DFT results

With DFT-r2SCAN, we obtain for the (112) surface of TaCoSi (Pnma) (no spin) a workfunction of 4.6 eV. With DFT-r2SCAN, we obtain for the (111) Mn₂CoB₂ surface (Cmmm, No. 65) a workfunction of 4.8 eV. With DFT-r2SCAN, we obtain for the (100) CoInGe surface (Pnma, No. 62) a workfunction of 4.5 eV. Calculations on the (111) surface of Ca3Pd7As4 (C2/m) with DFT-r2SCAN yield a workfunction of 3.9 eV. With DFT-r2SCAN, we obtain for the (103) BaPd₂Sb₂ surface (P4/nmm, No. 129) a workfunction of 3.7 eV. With DFT-r2SCAN, we obtain for the (10-11) surface of ThSi2 (P6/mmm) a workfunction of 3.8 eV. With DFT-r2SCAN, we obtain for the (110) NaTa₃N₅ surface (Cmcm, No. 63) a workfunction of 2.1 eV. Calculations on the (102) CsCu₄S₃ surface (P4/mmm, No. 123) with DFT-r2SCAN yield a workfunction of 4.2 eV. Calculations on the (131) La₅Ge₆ surface (Cmmm, No. 65) with DFT-r2SCAN yield a workfunction of 3.3 eV. With DFT-r2SCAN, we obtain for the (101̄0) MnAl₂Si surface (P6₃/mmc, No. 194) a workfunction of 4.5 eV. With DFT-r2SCAN, we obtain for the (0001) Ti₃Nb₂Ge₃ surface (P6₃/mcm, No. 193) a workfunction of 3.5 eV. With DFT-r2SCAN, we obtain for the (110) A15 Ti₃Pt surface a workfunction of 3.6 eV. Calculations on the (010) MnNi₃Ga surface (C2/c, No. 15) with DFT-r2SCAN yield a workfunction of 4.2 eV. With DFT-r2SCAN, we obtain for the (104) surface of Sc4FeAl3 (P4/mmm) a workfunction of 3.8 eV. With DFT-r2SCAN, we obtain for the (101̄2) Ti₁₀Ga₃Sb₃ surface (P6̄2m, No. 189) a workfunction of 4.2 eV. With DFT-r2SCAN, we obtain for the (111) KCu₂S₃ surface (Cmcm, No. 63) a workfunction of 4.0 eV. Calculations on the (201) Ni₃B surface (Pnma, No. 62) (nonmagnetic calculation) with DFT-r2SCAN yield a workfunction of 5.0 eV. With DFT-r2SCAN, we obtain for the (011) Nb₃N₂ surface (Immm, No. 71) a workfunction of 3.7 eV. Calculations on the (101̄0) Mn₆Si₂B surface (P6̄2m, No. 189) with DFT-r2SCAN yield a workfunction of 4.1 eV. With DFT-r2SCAN, we obtain for the (11-23) surface of NdCo12B6 (R-3m) a workfunction of 4.6 eV. With DFT-r2SCAN, we obtain for the (111) cubic Ti₂C surface a workfunction of 4.6 eV. With DFT-r2SCAN, we obtain for the (210) WIr₂ surface (Pnma, No. 62) a workfunction of 5.1 eV. Calculations on the (131) ThCo₂Ni₃ surface (Cmmm, No. 65) with DFT-r2SCAN yield a workfunction of 3.9 eV. With r2SCAN+rVV10, we obtain for the (0001) surface of 2H-TaSe2 (P63/mmc) a workfunction of 5.6 eV. In experiments on TaSe2 (P63/mmc), the work function is 5.5 eV (film, 4 layers, in-situ ultraviolet photoemission). With DFT-r2SCAN, we obtain for the (111) V₈MoCr₂ surface (C2/m, No. 12) a workfunction of 4.1 eV. Calculations on the (312̄) Fe₅Ni₇ surface (C2/m, No. 12) with DFT-r2SCAN yield a workfunction of 4.9 eV. With DFT-r2SCAN, we obtain for the (0001) YHf₂N₃ surface (P3̄m1, No. 164) a workfunction of 3.6 eV. Calculations on the (111) Y₃ZnIn₂ surface (P4/mmm, No. 123) with DFT-r2SCAN yield a workfunction of 3.4 eV. Calculations on the (100) MgCuAs surface (F4̄3m, No. 216) with DFT-r2SCAN yield a workfunction of 3.8 eV. With DFT-r2SCAN, we obtain for the (103) tetragonal YSi₂ surface a workfunction of 4.3 eV. Measurements on YSi2 (phase not stated) find a work function of 3 eV. Calculations on the (101) surface of Ca2Pt2Ge (C2/c) with DFT-r2SCAN yield a workfunction of 3.3 eV. Calculations on the (102) Fe₂Al₉ surface (P2₁/c, No. 14) with DFT-r2SCAN yield a workfunction of 4.3 eV.